When CoSe2 (Pa-3) is measured, the volume is 16.76 Å³/atom (diffraction).
Task: estimate the DFT (PBE) result for cubic cobalt diselenide [Pa-3, No. 205].
Answer: volume 16 Å³/atom

Task: estimate the MACE-MPA-0 (machine-learned potential) result for O<sub>4</sub>Se<sub>2</sub>Sn<sub>3</sub> [C2, No. 5].
Answer: volume 25 Å³/atom

In the lab, unstrained HfN (Fm-3m) shows a volume of 11.53 Å³/atom (diffraction).
Q: What does DFT (PBEsol) give for hafnium(III) nitride (HfN) [P6<sub>3</sub>/mmc, No. 194] (+3% isotropic strain within the (0001) plane)?
A: The volume is 12 Å³/atom.

Q: What does DFT (r2SCAN) give for Cd<sub>2</sub>OS [P4/mmm, No. 123] (-0.5% isotropic strain within the (110) plane)?
A: The volume is 17 Å³/atom.

Q: What does PET-OMAD-S+D3(BJ) (machine-learned potential) give for GaInSe<sub>2</sub> [R3m, No. 160]?
A: The volume is 25 Å³/atom.

Task: estimate the DFT (PBEsol) result for Ba<sub>2</sub>O<sub>6</sub>SnZr [P4/mmm, No. 123].
Answer: volume 14 Å³/atom

Task: estimate the optB86b-vdW result for Si<sub>2</sub>Tc<sub>2</sub>Th [I4/mmm, No. 139].
Answer: volume 18 Å³/atom

In the lab, unstrained SiC (24-layer polytype, R3m) shows a volume of 10.37 Å³/atom (diffraction).
Task: estimate the Tersoff (force field) result for 24R-carborundum (+1.5% isotropic strain within the (0001) plane).
Answer: volume 11 Å³/atom

Task: estimate the DFT (LDA) result for CuGeIn<sub>2</sub>O<sub>6</sub> [P-6m2, No. 187] (+3% isotropic strain within the (11-20) plane).
Answer: volume 12 Å³/atom

Experiment gives MgSiO3 (R-3) a volume of 8.75 Å³/atom (diffraction).
Task: estimate the PET-MAD-S 1.6+D3(BJ) (machine-learned potential) result for akimotoite (magnesium metasilicate).
Answer: volume 9 Å³/atom

Q: What does DFT (PBEsol) give for BiCuILu [P3m1, No. 156]?
A: The volume is 29 Å³/atom.

Task: estimate the DFT (PBE) result for B<sub>3</sub>InN<sub>4</sub> [R3m, No. 160] (3 GPa).
Answer: volume 8 Å³/atom

Q: What does PET-MAD-S 1.6 (machine-learned potential) give for CsAu3O2 [P-3m1] (-1.5% biaxial strain in the (10-10) plane) (remark: doubtful: it relaxed to a cell whose proportions differ from the given one's by over 8%)?
A: The volume is 25 Å³/atom.

Task: estimate the PBE+U result for KZnVF6 [Imma].
Answer: volume 16 Å³/atom

Task: estimate the DFT (LDA) result for CaAg2GeO4 [I-42m] (+0.8% uniaxial strain along [100]).
Answer: volume 15 Å³/atom

Q: What does Stillinger-Weber (force field) give for Cd<sub>2</sub>SSe [P3m1, No. 156]?
A: The volume is 26 Å³/atom.

Task: estimate the DFT (PBEsol) result for AuSn<sub>3</sub> [Pm-3m, No. 221].
Answer: volume 24 Å³/atom

Task: estimate the RPBE result for AsGaInSb [P3m1, No. 156].
Answer: volume 31 Å³/atom

Task: estimate the DFT (PBEsol) result for perovskite potassium trifluoronickelate.
Answer: volume 13 Å³/atom

Q: What does DFT (PBEsol) give for CaMg [Pm-3m]?
A: The volume is 30 Å³/atom.

When HfSSi (P4/nmm) is measured, the volume is 16.52 Å³/atom (diffraction).
Q: What does optB88-vdW give for HfSSi [P4/nmm, No. 129]?
A: The volume is 17 Å³/atom.

Q: What does MACE-MPA-0 (machine-learned potential) give for barium gallate (BaGa<sub>2</sub>O<sub>4</sub>) [Cc, No. 9]?
A: The volume is 17 Å³/atom.

Task: estimate the DFT (PBEsol) result for Ba<sub>2</sub>FeO<sub>6</sub>V [Pmm2, No. 25].
Answer: volume 12 Å³/atom

Task: estimate the PET-MAD-S 1.6+D3(BJ) (machine-learned potential) result for CaSSeZn [P3m1, No. 156].
Answer: volume 26 Å³/atom

Q: What does PET-OMat-S (machine-learned potential) give for CoFe<sub>2</sub>Mn [P2/m, No. 10] (+1% isotropic strain within the (001) plane)?
A: The volume is 11 Å³/atom.

Task: estimate the DFT (PBEsol) result for BiLi<sub>2</sub>NbO<sub>6</sub> [R-3, No. 148] (-1.5% strain applied along the [0001] axis).
Answer: volume 11 Å³/atom

Task: estimate the Stillinger-Weber (force field) result for Zn6S2Se3Te [Cm] (-2.4% uniaxial strain along [010]).
Answer: volume 23 Å³/atom

Q: What does DFT (PBEsol) give for orthorhombic ordered HgSe<sub>0.25</sub>Te<sub>0.5</sub>S<sub>0.25</sub> [No. 39] (-2.25% biaxial strain in the (001) plane)?
A: The volume is 30 Å³/atom.

When NiAl (Pm-3m) is measured, the volume is 11.96 Å³/atom (diffraction).
Q: What does DFT (LDA) give for CsCl-type nickel monoaluminide?
A: The volume is 11 Å³/atom.

Task: estimate the DFT (PBEsol) result for Ag<sub>2</sub>AuBi<sub>2</sub> [Cmce, No. 64].
Answer: volume 23 Å³/atom

Q: What does DFT (PBE) give for SeSn<sub>3</sub>Te<sub>2</sub> [P-3m1, No. 164] (+2.4% isotropic strain within the (0001) plane)?
A: The volume is 32 Å³/atom.

Task: estimate the DFT (PBE) result for Y2FeAlO6 [Fm-3m].
Answer: volume 10 Å³/atom